Simulation summary

| Formula | Space group | System | Method | Remark | Result | measured |
|---|---|---|---|---|---|---|
| anti-K2NiF4-type Ca4Sb2O | - | -3% equibiaxial strain in (001) | DFT (PBEsol) | - | lattice parameter a 4.510 angstrom; c-axis length 16.44 angstrom; calculated density 4.170 g/cm³; average nearest-neighbor distance 2.658 angstrom; minimum distance from Sb to its nearest neighbors 3.172 angstrom; longest Sb–X distance (X = first-shell neighbor) 3.220 angstrom | unstrained Ca4Sb2O (I4/mmm): a = 4.677, c = 16.342 Å (diffraction) |
| WMo3 | P2/m, monoclinic | - | DFT (PBEsol) | - | lattice parameter a 2.712 angstrom; length of lattice vector b 4.437 angstrom; c-axis length 5.197 angstrom; calculated density 12.72 g/cm³; average nearest-neighbor distance 2.710 angstrom | - |
| SnSi4Ge5 | I-4, tetragonal | under uniaxial strain of -1% in the [001] direction | DFT (r2SCAN) | - | lattice parameter a 8.953 angstrom; c-axis length 5.599 angstrom; calculated density 4.397 g/cm³; average nearest-neighbor distance 2.420 angstrom; minimum distance from Si to its nearest neighbors 2.396 angstrom; longest Si–X distance (X = first-shell neighbor) 2.417 angstrom | - |
| AlSb | Pmmn, orthorhombic | -1.6% equibiaxial strain in (100) | DFT (PBE) | - | lattice parameter a 4.110 angstrom; length of lattice vector b 5.593 angstrom; c-axis length 4.070 angstrom; calculated density 5.280 g/cm³; average nearest-neighbor distance 2.844 angstrom; minimum distance from Al to its nearest neighbors 2.844 angstrom | unstrained AlSb (F-43m): density = 4.18 g/cm³ (solid at its melting point) |
| Li3WF6 | Fm-3m, cubic | - | DFT (PBEsol) | - | lattice parameter a 7.883 angstrom; calculated density 4.320 g/cm³; average nearest-neighbor distance 2.102 angstrom | - |
| PbSi5C5Sn | P3m1, trigonal | -0.8% equibiaxial strain in (0001) | rev-vdW-DF2 | - | lattice parameter a 3.096 angstrom; c-axis length 19.48 angstrom; calculated density 5.407 g/cm³; average nearest-neighbor distance 1.997 angstrom; minimum distance from Sn to its nearest neighbors 2.248 angstrom; longest Sn–X distance (X = first-shell neighbor) 2.248 angstrom | - |
| Ge2Sb4Se3Te5 | R3m, rhombohedral | +2.25% equibiaxial strain in (0001) | rev-vdW-DF2 | - | lattice parameter a 4.282 angstrom; c-axis length 78.53 angstrom; calculated density 6.021 g/cm³; average nearest-neighbor distance 2.941 angstrom; minimum distance from Ge to its nearest neighbors 2.742 angstrom; longest Ge–X distance (X = first-shell neighbor) 2.859 angstrom | - |
| W2TeO9 | Cmmm, orthorhombic | - | DFT (PBE) | - | lattice parameter a 7.433 angstrom; length of lattice vector b 12.77 angstrom; c-axis length 3.826 angstrom; calculated density 5.845 g/cm³; average nearest-neighbor distance 1.913 angstrom | - |
| Ba2FeNbO6 | P4/mmm, tetragonal | +1.6% equibiaxial strain in (110) | DFT (PBEsol) | - | lattice parameter a 4.006 angstrom; c-axis length 8.373 angstrom; calculated density 6.422 g/cm³; average nearest-neighbor distance 2.146 angstrom; minimum distance from Ba to its nearest neighbors 2.778 angstrom; longest Ba–X distance (X = first-shell neighbor) 3.021 angstrom | - |
| In2AlSb3 | P3m1, trigonal | - | DFT (r2SCAN) | - | lattice parameter a 4.546 angstrom; c-axis length 11.15 angstrom; calculated density 5.177 g/cm³; average nearest-neighbor distance 2.753 angstrom | - |
| FeGaSn | Cmce | - | DFT (PBE) | - | lattice parameter a 10.85 angstrom; length of lattice vector b 6.344 angstrom; c-axis length 6.361 angstrom | - |
| HfVS4 | C2/m, monoclinic | FM state | PBE+D3(BJ) | - | lattice parameter a 12.68 angstrom; length of lattice vector b 3.409 angstrom; c-axis length 5.919 angstrom; calculated density 5.223 g/cm³; average nearest-neighbor distance 2.412 angstrom; ∠(a, c) of the conventional cell 117.3 deg | - |
| Mg10TlIn | C2, monoclinic | - | DFT (r2SCAN) | - | lattice parameter a 10.82 angstrom; length of lattice vector b 5.506 angstrom; c-axis length 9.508 angstrom; calculated density 3.462 g/cm³; average nearest-neighbor distance 3.132 angstrom; ∠(a, c) of the conventional cell 107.9 deg | - |
| CSiO4 | R-3m, rhombohedral | P = 8 GPa | DFT (PBE) | - | lattice parameter a 4.797 angstrom; c-axis length 24.02 angstrom; calculated density 2.166 g/cm³; average nearest-neighbor distance 1.445 angstrom; ⟨d⟩ from the C site to its 4 NNs 1.417 angstrom | - |
| GeWS3Se | P3m1 | at 3 GPa | rev-vdW-DF2 | - | lattice parameter a 3.349 angstrom; c-axis length 11.39 angstrom; calculated density 6.478 g/cm³; average nearest-neighbor distance 2.434 angstrom; ⟨d⟩ from the Ge site to its 6 NNs 2.449 angstrom | - |
| Ni4InGa | P-6m2, hexagonal | - | DFT (LDA) | - | lattice parameter a 4.077 angstrom; c-axis length 5.008 angstrom; calculated density 9.659 g/cm³; average nearest-neighbor distance 2.377 angstrom | - |
| MgZnO2 | Ima2, orthorhombic | - | DFT (PBEsol) | - | lattice parameter a 6.445 angstrom; length of lattice vector b 6.426 angstrom; c-axis length 9.159 angstrom; calculated density 4.261 g/cm³; average nearest-neighbor distance 1.969 angstrom; minimum distance from O to its nearest neighbors 1.960 angstrom | - |
| Cu2AuIn | F-43m, cubic | P = 16 GPa | DFT (PBEsol) | - | lattice parameter a 6.065 angstrom; calculated density 13.07 g/cm³; average nearest-neighbor distance 2.626 angstrom; minimum distance from In to its nearest neighbors 2.626 angstrom; longest In–X distance (X = first-shell neighbor) 2.626 angstrom; dilatation ΔV/V -8.852 % | - |
| zeta′-Au5Sn | - | +0.75% equibiaxial strain in (0001) | DFT (r2SCAN) | doubtful: the k-mesh, or the interpolation on it, may be too coarse | lattice parameter a 5.156 angstrom; c-axis length 14.48 angstrom; calculated density 16.49 g/cm³; average nearest-neighbor distance 2.937 angstrom; minimum distance from Sn to its nearest neighbors 2.971 angstrom; longest Sn–X distance (X = first-shell neighbor) 2.977 angstrom | unstrained Au5Sn (ζ', hcp, R32): density = 17.08 g/cm³; unstrained Au5Sn (R32): a = 5.092, c = 14.333 Å (diffraction) |
| Ta5Nb | P2/m, monoclinic | under uniaxial strain of +2.4% in the [001] direction | DFT (PBEsol) | - | lattice parameter a 2.820 angstrom; length of lattice vector b 4.592 angstrom; c-axis length 8.240 angstrom; calculated density 15.53 g/cm³; average nearest-neighbor distance 2.820 angstrom; minimum distance from Ta to its nearest neighbors 2.820 angstrom | - |
| Mn3GaN | P4/mmm, tetragonal | - | DFT (PBEsol) | not the ground state | lattice parameter a 3.745 angstrom; c-axis length 3.731 angstrom; calculated density 7.886 g/cm³; average nearest-neighbor distance 2.024 angstrom; minimum distance from Ga to its nearest neighbors 2.643 angstrom; longest Ga–X distance (X = first-shell neighbor) 2.648 angstrom | - |
| cristobalite-like GeSe2 | I-42d, tetragonal | - | DFT (PBEsol) | - | lattice parameter a 5.787 angstrom; c-axis length 9.611 angstrom; calculated density 4.758 g/cm³; average nearest-neighbor distance 2.377 angstrom; minimum distance from Ge to its nearest neighbors 2.377 angstrom; longest Ge–X distance (X = first-shell neighbor) 2.377 angstrom | a = 5.731, c = 9.691 Å (powder X-ray diffraction); GeSe2 (amorphous): density = 4.22 g/cm³ |
| Ti3Co3Cu2Al4 | C222, orthorhombic | - | DFT (PBEsol) | - | lattice parameter a 5.014 angstrom; length of lattice vector b 8.096 angstrom; c-axis length 7.784 angstrom; calculated density 5.838 g/cm³; average nearest-neighbor distance 2.508 angstrom | - |
| TiMo2ReS8 | P-6m2, hexagonal | - | rev-vdW-DF2 | - | lattice parameter a 3.221 angstrom; c-axis length 24.21 angstrom; calculated density 5.209 g/cm³; average nearest-neighbor distance 2.412 angstrom; minimum distance from Re to its nearest neighbors 2.392 angstrom; longest Re–X distance (X = first-shell neighbor) 2.392 angstrom | - |
| Cd3HgZn2Se6 | P3m1, trigonal | +0.75% equibiaxial strain in (0001) | DFT (PBE) | - | lattice parameter a 4.295 angstrom; c-axis length 21.01 angstrom; calculated density 5.652 g/cm³; average nearest-neighbor distance 2.591 angstrom; minimum distance from Hg to its nearest neighbors 2.686 angstrom; longest Hg–X distance (X = first-shell neighbor) 2.699 angstrom | - |
| W2SeO9 | P4/mmm, tetragonal | - | DFT (PBE) | - | lattice parameter a 3.809 angstrom; c-axis length 11.32 angstrom; calculated density 5.971 g/cm³; average nearest-neighbor distance 1.890 angstrom; minimum distance from W to its nearest neighbors 1.898 angstrom; longest W–X distance (X = first-shell neighbor) 1.919 angstrom | - |
| Mg3Ni2Ga | Fd-3m, cubic | - | DFT (PBE) | - | lattice parameter a 11.49 angstrom | a = 11.489 Å (293 K, diffraction) |
| In2Ga5AlN8 | Cm, monoclinic | +4.5% equibiaxial strain in (100) | DFT (PBEsol) | - | lattice parameter a 21.50 angstrom; length of lattice vector b 3.397 angstrom; c-axis length 5.909 angstrom; calculated density 5.738 g/cm³; average nearest-neighbor distance 1.977 angstrom; minimum distance from N to its nearest neighbors 1.919 angstrom | - |
| GaAlAs2 | R3m | -2.4% biaxial strain in the (0001) plane | DFT (PBEsol) | - | lattice parameter a 3.915 angstrom; c-axis length 39.77 angstrom; calculated density 4.652 g/cm³; average nearest-neighbor distance 2.420 angstrom; minimum distance from Al to its nearest neighbors 2.420 angstrom; longest Al–X distance (X = first-shell neighbor) 2.457 angstrom | - |
| ZrTaNbVC4 | R3m, rhombohedral | - | DFT (PBEsol) | - | lattice parameter a 3.133 angstrom; c-axis length 30.56 angstrom; calculated density 8.900 g/cm³; average nearest-neighbor distance 2.190 angstrom; minimum distance from Zr to its nearest neighbors 2.278 angstrom; longest Zr–X distance (X = first-shell neighbor) 2.297 angstrom | - |
| alpha-Zr | - | - | DFT (PBEsol) | - | lattice parameter a 3.184 angstrom; c-axis length 5.118 angstrom; calculated density 6.744 g/cm³; average nearest-neighbor distance 3.151 angstrom | a = 3.23, c = 5.14 Å (hcp, 298 K), density = 6.53 g/cm³ (hcp, 298 K, uncertain) |
| Sn2Si4C5Ge | Pm, monoclinic | under uniaxial strain of +1% in the [100] direction | DFT (PBE) | - | lattice parameter a 5.965 angstrom; length of lattice vector b 3.321 angstrom; c-axis length 8.455 angstrom; calculated density 4.784 g/cm³; average nearest-neighbor distance 1.979 angstrom; minimum distance from C to its nearest neighbors 1.882 angstrom | - |